First-principles data

[DFT (r2SCAN)] CsF6RbTe (P3): V/N = 18.8 Å^3/atom
[DFT-PBEsol] Ga2Sr (P6/mmm): V/N = 25.0 Å^3/atom
[MACE-MPA-0 (machine-learned potential)] B5Bi2As2Sb (R3m): V/N = 17.3 Å^3/atom
[PET-OMAD-S (machine-learned potential)] AlZr6Sn (P-6m2): V/N = 21.0 Å^3/atom
[PET-MAD-S 1.6 (machine-learned potential)] 3C-CSi, biaxial ε_∥ = +1%, (110) plane: V/N = 10.5 Å^3/atom; vs experiment: unstrained CSi (F-43m): volume = 10.35 Å³/atom (diffraction)
[r²SCAN+D4] Al2InTe3 (C2/m): V/N = 33.4 Å^3/atom
[DFT (r2SCAN)] CuLaPdZn (R3m), biaxial ε_∥ = -3.6%, (11-20) plane: V/N = 19.3 Å^3/atom
[HSEsol] C2InPTa4 (P-6m2): V/N = 14.2 Å^3/atom